1. Pd$_4$GeSi (P$\bar{6}$), Zn on the Ge site (Zn$_{\mathrm{Ge}}$) (site 3 of 3), 1/6 substitution: PBE substitution energy 0.4 eV
2. NiFe$_2$NO (I4mm), (110) surface, thickness t = 4.0 Å: PBE spin polarisation near the Fermi level -52.12 %, largest spin moment on one atom 3.292 μB
3. MoWS$_4$ (Pmma), neutral Cu interstitial (Cu$_{\mathrm{i}}$), supercell size: 24 atoms, reference: pure elements: PET-OMat-S+D3(BJ) (machine-learned potential) formation energy 0.9 eV
4. NbTaC$_2$ (C2/m): PBE density of states within about 0.2 eV of the Fermi level 0.346 states/eV per atom
5. Ta2NbAl9 (Fmmm), W substituting for Ta, 1 in 6: PBE density of states within about 0.4 eV of the Fermi level 0.196 states/eV per atom
6. NiPdGe$_2$ (P2$_1$/m), (010) surface, thickness t = 3.5 Å: PBE density of states within about 0.2 eV of the Fermi level 0.623 states/eV per atom
7. tetragonal tungsten disilicide, (001) surface, thickness t = 7.8 Å: LDA work function 4.7 eV [experiment: WSi2 (I4/mmm): work function = 4.62 eV]
8. Ga2Al2SiO8 (C2/m), (001) surface, 14.9 Å film: r2SCAN+D4 ionization potential 6.8 eV
9. Bi$_3$SbAsO$_4$Cl (P1): MACE-MPA-0 (machine-learned potential) volume 20 Å³/atom
10. Ni$_2$Hf$_3$Si$_3$ (Cmcm), neutral Hf vacancy (V$_{\mathrm{Hf}}$) (16-fold site), supercell size: 48 atoms: r2SCAN+rVV10 density of states within about 0.4 eV of the Fermi level 0.484 states/eV per atom
11. perovskite cesium cadmium fluoride: PET-MAD-S 1.6+D3(BJ) (machine-learned potential) volume 18 Å³/atom
12. Nb$_3$Ga$_2$AlN$_8$ (Pm): rev-vdW-DF2 energy of mixing from Ga3Nb3N8 and Al3Nb3N8 in the Pm structure -0.363 meV/atom
13. keatite (SiO2) (P43212): PBE0@PBE calculated smallest direct gap 8.322 eV [experiment: SiO2 (P42/mnm): optical gap = 8.75 eV (single crystal, 290 K, optical absorption threshold)]
14. Pd (palladium), substitutional Zn atom (Zn$_{\mathrm{Pd}}$), 1/27 substitution: PBE (remark: doubtful: the average over energy may be far from the value at the Fermi level itself, and can even change the other way) density of states within about 0.4 eV of the Fermi level 1.462 states/eV per atom
15. rock-salt vanadium carbide: PBEsol formation energy -0.5 eV/atom [experiment: formation enthalpy = -100.9 kJ/mol (NaCl type)]
16. Nb$_3$Ti$_2$HfC$_5$N (Cm): PBEsol density of states within about 0.4 eV of the Fermi level 0.295 states/eV per atom
17. FeV$_3$Zr$_2$ (R$\bar{3}$m): LDA density of states within about 0.4 eV of the Fermi level 0.998 states/eV per atom
18. Mo (Im-3m): PBE lattice constant a 3.159 Å [experiment: a = 3.15 Å (bcc, 298 K)]
19. GaIn$_4$P$_3$As$_2$ (Cm), neutral native P interstitial (P$_{\mathrm{i}}$), supercell size: 30 atoms: r²SCAN calculated widest gap near the Fermi level 0.667 eV, calculated gap between filled and empty levels 0.000 eV
20. GaAlPAs (I2$_1$2$_1$2$_1$): r2SCAN+D3(BJ) (remark: doubtful: it includes the strain energy of another functional's geometry) formation energy -0.6 eV/atom
21. ZrHf$_2$Se$_6$ (R$\bar{3}$), ultrathin sheet, 2-layer: HSE06@PBE calculated smallest direct gap 2.100 eV
22. Sn$_4$Ni$_3$ (C2/m), (001) surface, thickness t = 5.0 Å: PBEsol density of states within about 0.2 eV of the Fermi level 0.707 states/eV per atom
23. D022 niobium trialuminide: PBE density of states within about 0.4 eV of the Fermi level 0.154 states/eV per atom
24. rhombohedral antimony, (0001) surface, thickness t = 14.7 Å: PBE+D3(BJ) (remark: doubtful) density of states within about 0.2 eV of the Fermi level 0.123 states/eV per atom